Computed values

- Heusler YPd2Sn: PET-OMAD-S (machine-learned potential) (remark: without LO-TO splitting) ω_max(Γ) 174 cm⁻¹
- rhombohedral indium cobalt nickel antimonide In2CoNiSb2 in #160, under biaxial strain of +0.5% in the (10-10) plane: PBEsol (remark: without LO-TO splitting) ω_max(Γ) 194 cm⁻¹
- tetragonal tantalum ruthenium silicide TaRu5Si4 in #123: PET-MAD-S 1.6 (machine-learned potential) (remark: without LO-TO splitting) ω_max(Γ) 433 cm⁻¹
- tetragonal ordered CdS0.2Te0.8 in #82: PBEsol (remark: without LO-TO splitting) ω_max(Γ) 256 cm⁻¹
- zinc-blende ZnS in #216, +1% uniaxial deformation along [001]: PBEsol+U+D3(BJ)-ATM (remark: without LO-TO splitting) ω_max(Γ) 295 cm⁻¹; vs lab value: unstrained ZnS (F-43m): highest zone-centre phonon = 277.5 cm⁻¹ (16 K, Raman scattering)
- AlInF4 in C2/c: PBEsol (remark: without LO-TO splitting) ω_max(Γ) 622 cm⁻¹
- TiAl4 in I4/mmm: PBEsol (remark: without LO-TO splitting) ω_max(Γ) 305 cm⁻¹
- monoclinic W3SiGe5 in #5, +1.8% [001]/[010] shear strain: r²SCAN (remark: without LO-TO splitting) ω_max(Γ) 354 cm⁻¹
- orthorhombic intermetallic W5Ru3 in #65: PBEsol (remark: without LO-TO splitting) ω_max(Γ) 234 cm⁻¹
- orthorhombic potassium aluminum phosphide K3AlP2 in #72, under biaxial strain of +2.4% in the (001) plane: PBEsol (remark: without LO-TO splitting) ω_max(Γ) 367 cm⁻¹
- hexagonal Xe in #194, external pressure of 3 GPa: HSE06+D3 (remark: without LO-TO splitting) ω_max(Γ) 80 cm⁻¹
- orthorhombic ordered Al0.25In0.25Ga0.5As0.75Sb0.25 in #38, under biaxial strain of +1.5% in the (001) plane: PET-MAD-S 1.6 (machine-learned potential) (remark: without LO-TO splitting) ω_max(Γ) 315 cm⁻¹
- monoclinic sodium lithium tantalum oxide NaLi2Ta3O6 in #8: GAM (remark: without LO-TO splitting) ω_max(Γ) 598 cm⁻¹
- KClF6 in R-3, +2.25% uniaxial strain along [11-20], other dimensions held: PBEsol (remark: without LO-TO splitting) ω_max(Γ) 584 cm⁻¹
- 3R-CuInO2, -0.5% uniaxial deformation along [0001]: r²SCAN (remark: without LO-TO splitting) ω_max(Γ) 675 cm⁻¹; vs lab value: unstrained CuInO2 (3-layer polytype, R-3m): highest zone-centre phonon = 678 cm⁻¹ (powder, Raman)
- Ir2PdGa3 in P4/mmm, +3% shear strain between [100] and [001]: MACE-MPA-0 (machine-learned potential) (remark: without LO-TO splitting) ω_max(Γ) 210 cm⁻¹